Calculated properties

When SnGe3S4 in Pmmm (at 1.5 GPa) is calculated with DFT (PBEsol), the average volume per atom is 19.8 Å³ per atom.
We ran rev-vdW-DF2 on In4BN4Sb in No. 160 and found that its average volume per atom is 16.6 Å³ per atom.
We ran MACE-MPA-0 (machine-learned potential) on HfZr2TiO8 in No. 21 (+3% biaxial strain in the (010) plane) and found that its average volume per atom is 14.4 Å³ per atom.
We ran MACE-MPA-0 (machine-learned potential) on Mn2FePtNi2 in No. 99 and found that its average volume per atom is 13.1 Å³ per atom.
We ran hybrid DFT (HSE06) on Zr4Ir4Si3Ge in No. 6 (-1.5% uniaxial strain along [100]) and found that its average volume per atom is 16.0 Å³ per atom.
We ran DFT (r2SCAN) on Ni4CuAgIn6 in No. 10 (+0.8% uniaxial strain along [100]) and found that its average volume per atom is 18.2 Å³ per atom.
We ran BEEF-vdW on Ca2NbO4 in I4/mmm and found that its average volume per atom is 13.9 Å³ per atom.
We ran PET-MAD-S 1.6 (machine-learned potential) on WGeO4 in No. 123 (at 12 GPa) and found that its average volume per atom is 9.2 Å³ per atom.
When SnGeTe3 in No. 162 (-2% biaxial strain in the (0001) plane) is calculated with rev-vdW-DF2, the average volume per atom is 31.0 Å³ per atom.
When TiPdGeSi in Pmn21 is calculated with DFT (r2SCAN), the average volume per atom is 15.2 Å³ per atom.
When C4H12I4N2 in No. 2 (at 3 GPa) is calculated with HSE06+D3, the average volume per atom is 12.5 Å³ per atom. Measurements on C4H12I4N2 (P-1) at ambient pressure find a volume of 14.74 Å³/atom (295 K, diffraction).
When NbSb6O12 in No. 148 is calculated with SevenNet-l3i5 (machine-learned potential), the average volume per atom is 16.6 Å³ per atom.
When TiMnIrPd in No. 131 is calculated with DFT (PBEsol), the average volume per atom is 13.9 Å³ per atom.
We ran rSCAN on SiGe7 in No. 115 (at 1.5 GPa) and found that its average volume per atom is 22.0 Å³ per atom.
We ran PET-OMat-S (machine-learned potential) on Lu2NiO4 in Fmmm and found that its average volume per atom is 11.7 Å³ per atom.
We ran DFT (r2SCAN) on TiIn2AlO6 in No. 146 and found that its average volume per atom is 11.0 Å³ per atom.
When In2PAs in No. 6 (+2.4% biaxial strain in the (001) plane) is calculated with GFN1-xTB (tight binding), the average volume per atom is 28.0 Å³ per atom.
We ran hybrid DFT (HSE06) on B2 VRu in No. 221 (-1.2% uniaxial strain along [111]) and found that its average volume per atom is 13.1 Å³ per atom. When unstrained VRu (Pm-3m) is measured, the volume is 13.50 Å³/atom (diffraction).
We ran r2SCAN+D3(BJ) on Ga4SnSb2Te in No. 42 and found that its average volume per atom is 28.9 Å³ per atom.
When Ga6TeSe2S3 in P3m1 (+1% uniaxial strain along [1-100]) is calculated with BEEF-vdW, the average volume per atom is 26.6 Å³ per atom.
We ran DFT (r2SCAN) on HfCoGe in No. 62 and found that its average volume per atom is 14.9 Å³ per atom.
When CdI2-type hafnium diselenide (-1.5% uniaxial strain along [0001]) is calculated with optB88-vdW, the average volume per atom is 25.0 Å³ per atom.
We ran r2SCAN+SOC on Mg4Sb2S in No. 139 and found that its average volume per atom is 23.8 Å³ per atom.
We ran SevenNet-0 (machine-learned potential) on Mo2Ru3IrCo2 in No. 25 and found that its average volume per atom is 13.7 Å³ per atom.